First-principles data

Within r²SCAN+rVV10, La3O3Se (space group #148) is found to have a shear modulus of 44 GPa and a Young's modulus of 113 GPa. La6InSi2 (space group Immm) was studied in DFT-r2SCAN, where its shear modulus equals 21 GPa and its Young's modulus equals 54 GPa. Within DFT-r2SCAN, ZnMg2N2 (space group #139) is found to have a shear modulus of 63 GPa and a Young's modulus of 162 GPa. Within DFT (LDA), SnNiPt2 (space group #139) is found to have a shear modulus of 63 GPa and a Young's modulus of 174 GPa. Within r²SCAN+rVV10, Bi8Ga15MnP8 (space group #5) is found to have a shear modulus of 32 GPa and a Young's modulus of 82 GPa. Within DFT-r2SCAN, Cu3KS2 (space group #12) is found to have a shear modulus of 22 GPa and a Young's modulus of 57 GPa. BiInTeO6 (space group P-31c) was studied in DFT-r2SCAN, where its shear modulus equals 62 GPa and its Young's modulus equals 162 GPa. Within DFT-r2SCAN, MoHfN (space group #129) is found to have a shear modulus of 157 GPa and a Young's modulus of 394 GPa. Within DFT-r2SCAN, ZrHf2As (space group #63) is found to have a shear modulus of 64 GPa and a Young's modulus of 166 GPa. TlTi2C MAX phase was studied in DFT-PBEsol, where its shear modulus equals 97 GPa and its Young's modulus equals 237 GPa. La4InTe3 (space group I4/mmm) was studied in r²SCAN+rVV10, where its shear modulus equals 29 GPa and its Young's modulus equals 73 GPa. Within r²SCAN+rVV10, Pb3O2Br2 (space group #12) is found to have a shear modulus of 13 GPa and a Young's modulus of 34 GPa. Within r²SCAN+rVV10, RaAl2O4 (space group P6322) is found to have a shear modulus of 49 GPa and a Young's modulus of 125 GPa. Within r²SCAN+rVV10, Dy3Sb2Se (space group #71) is found to have a shear modulus of 46 GPa and a Young's modulus of 115 GPa. MnP-type iridium monosilicide was studied in DFT-PBEsol, where its shear modulus equals 93 GPa and its Young's modulus equals 246 GPa. Within DFT-r2SCAN, Al2Nb5C3 (space group #166) is found to have a shear modulus of 134 GPa and a Young's modulus of 330 GPa. Ru2Lu7S2 (space group #44) was studied in DFT-r2SCAN, where its shear modulus equals 39 GPa and its Young's modulus equals 102 GPa. Within DFT-r2SCAN, HfTa2C2 (space group Immm) is found to have a shear modulus of 145 GPa and a Young's modulus of 359 GPa. ReCaN3 (space group #15) was studied in DFT-r2SCAN, where its shear modulus equals 37 GPa and its Young's modulus equals 90 GPa. HfTa2 (space group P63/mmc) was studied in DFT-r2SCAN, where its shear modulus equals 30 GPa and its Young's modulus equals 84 GPa. Within DFT-r2SCAN, Ga3MgTb (space group #63) is found to have a shear modulus of 45 GPa and a Young's modulus of 112 GPa. Within DFT-r2SCAN, B-type samarium oxide is found to have a shear modulus of 60 GPa and a Young's modulus of 158 GPa. When it is measured, the shear modulus is 54.8 GPa (polycrystal, room-temperature moduli extrapolated linearly to zero porosity) and the Young's modulus is 150 GPa (polycrystal, fit of published measurements to zero porosity and 0 degC). SnNi2Sc2 (space group #127) was studied in r²SCAN+rVV10, where its shear modulus equals 46 GPa and its Young's modulus equals 121 GPa. Within DFT-r2SCAN, Na2ZnGeO4 (space group Pc) is found to have a shear modulus of 30 GPa and a Young's modulus of 79 GPa. Gd2K2Sb2Se9 (space group #12) was studied in r²SCAN+rVV10, where its shear modulus equals 18 GPa and its Young's modulus equals 46 GPa. NbZr2Si2 (space group #127) was studied in DFT-r2SCAN, where its shear modulus equals 111 GPa and its Young's modulus equals 270 GPa. TiFe3O8 (space group #71) was studied in DFT-r2SCAN, where its shear modulus equals 79 GPa and its Young's modulus equals 204 GPa. ReU2 (space group #12) was studied in DFT-r2SCAN, where its shear modulus equals 68 GPa and its Young's modulus equals 182 GPa. VCaSi4O11 (space group #33) was studied in r²SCAN+U, where its shear modulus equals 24 GPa and its Young's modulus equals 60 GPa. Within DFT-r2SCAN, CuCeAsN (space group #129) is found to have a shear modulus of 44 GPa and a Young's modulus of 113 GPa. RuAlO4 (space group #14) was studied in DFT-r2SCAN, where its shear modulus equals 116 GPa and its Young's modulus equals 300 GPa. Within r²SCAN+rVV10, half-Heusler NiYSb is found to have a shear modulus of 63 GPa and a Young's modulus of 157 GPa.